DFT results

Calculations on monoclinic RbNa<sub>2</sub>Li<sub>9</sub>Si<sub>12</sub>O<sub>30</sub> in C2/m, No. 12 with r²SCAN+rVV10 yield an area fraction of the dominant facet family in the Wulff shape of 64 %. Calculations on rhombohedral MgTi<sub>3</sub>C<sub>2</sub>N<sub>2</sub> in R-3m, No. 166 with DFT (r2SCAN) yield a K<sub>0</sub> of 238 GPa. With DFT (r2SCAN), we obtain for the (111) surface of Fe2RhPt2Al in P2/m a γ<sub>surf</sub> of 1.83 J/m². With hybrid DFT (HSE06), we obtain for HgBeTe2 in P-42c, #112 a computed direct band gap of 1.58 eV and a computed E<sub>gap</sub> with SO coupling of 1.34 eV. Calculations on monoclinic MgV<sub>3</sub>O<sub>8</sub> in P2<sub>1</sub>/c, No. 14 with r²SCAN+U yield a volume per atom of 12.4 A^3/atom. Calculations on InBi in Cmcm with r²SCAN+rVV10 yield a volume per atom of 30.5 A^3/atom. Experiment gives InBi (P4/nmm) a volume of 29.88 Å³/atom (diffraction). With DFT (r2SCAN), we obtain for orthorhombic Mn<sub>2</sub>Co<sub>3</sub>Ga in Cmmm, No. 65 a volume per atom of 11.8 A^3/atom. Calculations on monoclinic Nb<sub>4</sub>Fe<sub>5</sub>Ni<sub>2</sub>Si(11-2) surface in C2/m, No. 12 with DFT (r2SCAN) yield a γ<sub>surf</sub> of 2.64 J/m². With hybrid DFT (HSE06), we obtain for trigonal Li<sub>2</sub>La<sub>8</sub>Si<sub>6</sub>O<sub>24</sub>(O<sub>2</sub>) in P3, No. 143 a computed direct band gap of 4.63 eV and a computed E<sub>gap</sub> with SO coupling of 4.62 eV. With r²SCAN+rVV10, we obtain for monoclinic Sc<sub>3</sub>SiSe<sub>2</sub>(131) surface in C2/c, No. 15 a WF of 3.54 eV. With DFT (r2SCAN), we obtain for Rb2AlBO4 in F-43m a magnetic moment per atom of 0.00 μ_B/atom. With HSE06 with spin-orbit coupling where it matters, at 300 K, we obtain for Tl8Ge5O14 in R-3c (carriers: electrons) a conduction-band DOS effective mass from HSE06 of 1.96 m_e. Calculations on Ag2GaBO4 in Pc with hybrid DFT (HSE06) yield a computed direct band gap of 2.34 eV and a computed E<sub>gap</sub> with SO coupling of 2.14 eV. Calculations on tetragonal ordered Ga<sub>0.5</sub>Al<sub>0.5</sub>Sb in I-42d, No. 122 with r²SCAN with spin-orbit coupling yield a r²SCAN band gap including spin–orbit coupling of 0.91 eV. With r²SCAN+rVV10, we obtain for triclinic SbTeS in P-1, No. 2 an enthalpy of formation of -0.18 eV/atom. With r²SCAN+rVV10, we obtain for orthorhombic RaSmCdPSe<sub>2</sub> in Pnma, No. 62 an enthalpy of formation of -1.50 eV/atom.